Simulation summary

AlInWO6 (aluminum indium tungsten oxide) (P312)
functional: LAK
atomic volume: 10.7 A^3/atom

titanium(IV) oxide(B) (C2/m)
functional: r2SCAN
atomic volume: 12.0 A^3/atom
expt.: TiO2 (P42/mnm): volume = 10.41 Å³/atom (diffraction)

CaAl2Te4 (calcium aluminum telluride) (P4/nbm)
functional: SevenNet-l3i5 (machine-learned potential)
atomic volume: 32.2 A^3/atom

MgGeP2 (P-4m2)
functional: r2SCAN
atomic volume: 22.0 A^3/atom

BaCaSb (barium calcium antimonide) (I4/mmm)
functional: HSE06
atomic volume: 38.1 A^3/atom

intermetallic AgScZr2 (P4mm)
functional: LDA
atomic volume: 20.2 A^3/atom

KHg2AlS4 (potassium mercury aluminum sulfide) (I222)
functional: PBEsol
atomic volume: 25.3 A^3/atom

TiOsIrIn (F-43m)
functional: mBEEF
atomic volume: 15.3 A^3/atom

intermetallic Ba2MgIn3 (Cm)
functional: r2SCAN+D3(BJ)-ATM
atomic volume: 32.5 A^3/atom

Ti10CdIn (C2/m), -3% uniaxial strain along [100]
functional: r2SCAN
atomic volume: 17.6 A^3/atom

LuZrTi2P2 (lutetium zirconium titanium phosphide) (I4mm)
functional: PET-OMat-S (machine-learned potential)
atomic volume: 17.2 A^3/atom

Sn5Ge3 (tin germanide) (P1)
functional: MACE-MPA-0 (machine-learned potential)
atomic volume: 28.2 A^3/atom

In2Ga2AsP2Sb (P2)
functional: PET-OMat-S (machine-learned potential)
atomic volume: 26.6 A^3/atom

intermetallic HfPd4Au (F-43m)
functional: PBEsol
atomic volume: 16.1 A^3/atom

NbVN2 (niobium vanadium nitride) (P-6)
functional: r2SCAN
atomic volume: 9.7 A^3/atom

chlorine azide (N3Cl) (Cmc21)
functional: PET-OMAD-S+D3(BJ) (machine-learned potential)
remark: doubtful: it relaxed to a cell whose proportions differ from the given one's by over 8%
atomic volume: 16.5 A^3/atom